DFT results

At the r2SCAN meta-GGA level, interstitial O at the hcp Ru (12 -10 -2 3)/(-4 -6 10 13) asymmetric 53° boundary (site ranked 153 of 161 by stability with a machine-learned interatomic potential (1 = most stable), 0.77 solute atoms/nm²) (remark: not checked against measurements) shows a segregation energy E_seg, referenced to the lowest-energy site in bulk Ru (negative means segregation is favorable) of 0.41 eV.
According to B2GP-PLYP-D3(BJ)//ωB97X-D3(BJ), gaseous CN (name: cyano radical) has an adiabatic ionisation energy of 14.01 eV and an EA_ad of 4.00 eV.
According to r2SCAN+rVV10, the band of the Si-H stretch of SiH2 bonded to two Si (4 modes per cell) at the reacting site before the step H* + H* → H2(g) (with both atoms from the first of two neighbouring top atoms that aren't dimerised (SiH-H and SiH-H); each site atom also has an outer H) on hydrogen-terminated Si(001) 2×1 surface (2.4 nm² supercell) has a lowest harmonic normal-mode frequency within the band of 2160 cm⁻¹, a harmonic wavenumber of the highest mode in the band of 2207 cm⁻¹, a harmonic wavenumber ν̃ probed by a surface-normal electric field of 2189 cm⁻¹ and an infrared absorption wavenumber (harmonic approx., in-plane field) of 2169 cm⁻¹.
According to LAK on r2SCAN geometries, an O atom (neighbours Ga at 1.84 Å (which has 4 O), Zn at 1.88 Å (4 O), In at 2.16 Å (6 O); 2.37 Å from the defect) at interstitial H (charge 0; as H on metal; nearest metals Zn at 2.0 Å, Ga at 2.3 Å, Ga at 2.5 Å, Zn at 2.6 Å and Zn at 2.7 Å) in am-InGaZnO4 (remark: a learned potential made the glass; the structure isn't a minimum in HSE06; this form is never the stable one in HSE06) has a ¹⁷O isotropic hyperfine coupling constant of -37.0 MHz, a ¹⁷O hyperfine coupling Axx (smallest-magnitude principal value) of -16.9 MHz, a principal ¹⁷O hyperfine coupling constant of intermediate magnitude of -17.4 MHz and a largest-magnitude principal value of the ¹⁷O hyperfine tensor of -76.6 MHz.
According to ωB97X-D3(BJ), gaseous Hf(CF3)(OMe)3⁻ (doublet, anion of: trimethoxo(trifluoromethyl)hafnium) (remark: the ion is at best metastable) has a distance between the central Hf atom and a coordinating C atom of 2.409 Å, a distance between the central Hf atom and a coordinating O atom of 1.986 Å, a smallest C–Hf–O bond angle of 84 °, a largest C–Hf–O bond angle of 149 °, an O-Hf-O bond angle (min.) of 103 ° and a largest angle subtended at Hf by two O atoms of 145 °.
According to ωB97X-D3(BJ), gaseous Al(EtCp)Me⁻ (singlet, rearranged, anion of: (ethylcyclopentadienyl)(methyl)aluminium) has a closest Al-C distance of 2.062 Å.
At the r2SCAN meta-GGA level, an In atom (bonded to 5 O at 2.08 to 2.20 Å) in amorphous indium gallium zinc oxide with an atomic ratio of In:Ga:Zn = 1:2:1 (defect-free, melt-quenched sample 3) (remark: such values missed their lab check, which had only other elements; a learned potential made the glass; the sign means little, as η is near 1) shows a C_Q(¹¹⁵In) of 170 MHz and an asymmetry parameter of the nuclear quadrupole interaction of 0.98.
At the r2SCAN meta-GGA level, SnCa2Ge2 (space group P4/mbm) shows a lattice parameter along the a axis of 7.418 Å and a length of lattice vector c of 4.448 Å. In the lab, it shows a = 7.486, c = 4.456 Å (diffraction structure refinement).
At the ωB97M-V//ωB97X-D3(BJ) level, the electron-induced dipolar dissociation of gaseous Mo(NH2)2 into Mo(NH2)⁺ and NH2⁻ (remark: not checked against measurements) shows a thermochemical threshold at 0 K of 9.67 eV.
At the RPBE on rescaled r2SCAN geometries level, a substrate-free layer, 1.86 nm thick, parallel to the (100) plane of AlNi (space group Pm-3m) (13 atomic layers, symmetric Al termination) (remark: this method missed its lab check on elements' work functions) shows a workfunction ϕ of 3.85 eV.
According to optB88-vdW on rev-vdW-DF2 geometries, an ordered monolayer of the thiol C12H26S (R-SH → RS* + ½ H2, R = dodecyl) on bare Ta(110) (4.35 molecules per nm², 1 per cell) (remark: not checked against measurements; noisy by about 0.05 eV) has a work function Φ of the uncoated substrate of 4.99 eV.
At the r2SCAN meta-GGA level, a substrate-free layer, 0.4 nm thick, parallel to the (110) plane of Rh (space group Fm-3m) (3 ML thick) (remark: not checked against measurements; magnetic here, unlike the bulk, perhaps spuriously) shows an energy per atom relative to the bulk crystal at 0 K of 1.078 eV per atom and a surface excess energy based on nominal area at 0 K of 2.53 J/m².